Compound	Space group	Case	measured	Theory	Remark	Result
In2Al2PAs3	P-4m2, #115	biaxially strained by +1% in the (110) plane	-	rev-vdW-DF2	-	lowest optical phonon at the zone centre (negative if imaginary) 57.62 cm⁻¹
LaAgGa2	R-3m, #166	-	-	GGA-PBEsol	-	bulk modulus 74 GPa
L12 TaRh3	Pm-3m	-	volume = 14.38 Å³/atom (diffraction)	r²SCAN+SOC	-	volume 14 Å³/atom
Mg2Cd3Se5	I-4m2	-0.5% biaxial strain in the (001) plane	-	r²SCAN+rVV10	-	energy relative to the unstrained cell 0.180 meV/atom; mean in-plane stress, positive in tension -0.211 GPa
Sn3Ge2Si	I-4m2, #119	-	-	rev-vdW-DF2	-	energy of formation 0.1 eV/atom
CdCu2O3	Pmmn, #59	-	-	WC	doubtful: it includes the strain energy of another functional's geometry	energy of formation -0.7 eV/atom
scheelite-type YVO4	I41/a, #88	biaxially strained by -2% in the (100) plane	unstrained YVO4 (I41/amd): optical gap = 4.0 eV (approximate absorption edge)	DD-RSH-CAM	-	calculated band gap 5.7 eV
CdZn4Te5	R3m, #160	-	-	HSE	-	energy of formation -0.6 eV/atom
Cs2ZrCl4Br2	C2/m, #12	-	-	HSE	doubtful	mean electron mass 2.30 m_e
HgHf2Ti	P4/mmm, #123	-	-	GGA-PBEsol	-	mean Fermi velocity 2.804 10⁵ m/s; shear modulus (Hill average) 44.70 GPa; Young's modulus (Hill average) 119.2 GPa; elastic constant C11 187.7 GPa; elastic constant C12 57.22 GPa; elastic constant C13 110.0 GPa
Hf4CO3	Pm-3m, #221	-	-	GGA-PBEsol	-	density of states within about 0.2 eV of the Fermi level 0.435 states/eV per atom; shear modulus (Hill average) 80.14 GPa; Young's modulus (Hill average) 215.3 GPa; elastic constant C11 482.6 GPa; elastic constant C12 101.9 GPa; elastic constant C44 40.88 GPa
In2GaPAs2	Imm2, #44	-	-	r²SCAN0	-	calculated smallest direct gap 1.609 eV
MgPtAs	F-43m, #216	-	-	HSE	-	elastic constant C44 36.66 GPa; Poisson's ratio (Hill average) 0.370; longitudinal speed of sound in a polycrystal 4.176 km/s; transverse speed of sound in a polycrystal 1.897 km/s; elastic Debye temperature 240.9 K
Ag2GaAlS4	I-4, #82	-	-	PBEsol+D3	-	volume 21 Å³/atom
MgAl2GeN4	Pm	-	-	rSCAN	-	volume 11 Å³/atom
SO2	Aea2, #41	1 GPa	SO2 (Aea2) at ambient pressure: volume = 18.45 Å³/atom (143 K, diffraction)	rVV10	-	volume 16 Å³/atom
2H-VS2	-	-	-	r²SCAN-L	-	net moment 0.3 μB/atom
V3NbRu2	P4/mmm, #123	-	-	LDA	-	density of states within about 0.2 eV of the Fermi level 1.085 states/eV per atom
CaIrRuSi2	I-4m2, #119	-	-	GGA-PBEsol	-	elastic constant C33 198.7 GPa; elastic constant C44 72.16 GPa; Poisson's ratio (Hill average) 0.259; longitudinal speed of sound in a polycrystal 5.658 km/s; transverse speed of sound in a polycrystal 3.226 km/s; elastic Debye temperature 419.2 K
GaAl3P2Sb2	P-4m2, #115	-1% uniaxial strain parallel to [001]	-	DSH	-	calculated band gap 1.5 eV
Co3NiFe4	Im-3m	-	-	r²SCAN	-	density 8.331 g/cm³; mean distance to the nearest neighbour 2.458 Å; lattice constant a 5.677 Å; mean distance from the Fe site to its 8 nearest neighbours 2.458 Å
TiNbSnC	P-3m1, #164	-	-	r²SCAN+rVV10	-	volume 15 Å³/atom
layered LiNbO2	-	biaxially strained by +1% in the (10-10) plane	unstrained LiNbO2 (hexagonal, P63/mmc): a = 2.906, c = 10.447 Å (X-ray powder diffraction)	r²SCAN	-	lattice constant c 10.54 Å; density 5.655 g/cm³; mean distance to the nearest neighbour 2.119 Å; shortest distance from Li to its first shell of neighbours 2.114 Å; longest distance from Li to its first shell of neighbours 2.140 Å; strain normal to the (10-10) plane -0.355 %
PtLi2Cu4	I4/mmm, #139	at the lattice parameters of PtAu2Cu4	-	HSE	-	calculated band gap 0.0 eV